## tetragonal CoLa2SiO6 [P4/mmm]
PET-OMat-S (machine-learned potential) results
volume: 11.2 Å³ per atom

## tetragonal Au2Sc [I4/mmm]
DFT (PBEsol) results
volume: 17.7 Å³ per atom

## InGa3Al2P6 [P3m1]
WC results
volume: 21.5 Å³ per atom

## ordered Hg0.5Zn0.5I2, 2D sheet
DFT-LDA results
electron affinity (EA): 4.61 eV

## monoclinic YScN2 [C2]
DFT (PBE) results
isotropic shear modulus μ (Hill approximation): 129.3 GPa
VRH Young's modulus: 310.9 GPa

## orthorhombic CoFeB [Ima2], ε_biax = +1.5% in the (001) plane
DFT-LDA results
volume: 8.4 Å³ per atom

## cubic WO3
DFT (r2SCAN) results
bulk modulus B: 258 GPa
lab value: WO3 (P21/c): bulk modulus 27 GPa

## KMnSb [P4/nmm]
DFT (PBE) results
volume: 29.0 Å³ per atom
lab value: volume 29.00 Å³/atom (diffraction)